With HSE06, we obtain for Co1 Cr2 Ge1 [P4/mmm, #123] a mean atomic volume of 11.4 A^3/atom. With r²SCAN, we obtain for Ag6 Cu2 Zn1 [Fmmm, #69] a mean atomic volume of 15.6 A^3/atom. Calculations on Cd1 Fe1 Zn5 [Ama2, #40] with PBEsol yield a mean atomic volume of 14.9 A^3/atom. Calculations on As3 Cd2 I1 [C2/c, #15] (+1% (010) biaxial strain) with PET-OMAD-S+D3(BJ) (machine-learned potential) yield a mean atomic volume of 25.1 A^3/atom. In experiments on unstrained As3 Cd2 I1 (C2/c), the volume is 26.35 Å³/atom (diffraction). With rev-vdW-DF2, we obtain for SrPbZn2O2S2 [P3m1] (+1.2% uniaxial strain along [11-20]) a mean atomic volume of 19.5 A^3/atom. Calculations on Co2 Ga2 Ir1 Mn2 Pd1 [P-4m2, #115] (at a pressure of 8 GPa) with r²SCAN yield a mean atomic volume of 12.6 A^3/atom. Calculations on Al7 Co2 Ni3 Pt2 [P4/mmm, #123] (-1% (001) biaxial strain) with HSE06 yield a mean atomic volume of 12.2 A^3/atom. With PBEsol, we obtain for Mo1 Nb2 Ni1 [P4/mmm, #123] a mean atomic volume of 15.2 A^3/atom. With r2SCAN+D3(BJ), we obtain for C4N5S3 [P-1] (at 1 GPa) a mean atomic volume of 12.8 A^3/atom. As measured, C4N5S3 (P-1) at ambient pressure has a volume of 14.26 Å³/atom (293 K, diffraction). With PBEsol, we obtain for Au1 Lu2 Mg3 Rh2 Y1 [Amm2, #38] a mean atomic volume of 20.1 A^3/atom. With PBEsol, we obtain for Ge4 Hf1 Ta4 Ti1 Zr2 [P4mm, #99] (uniaxial strain ε = -1% along [100]) a mean atomic volume of 17.8 A^3/atom. With rev-vdW-DF2, we obtain for Bi3 S3 Te2 [I4/mmm, #139] a mean atomic volume of 27.0 A^3/atom.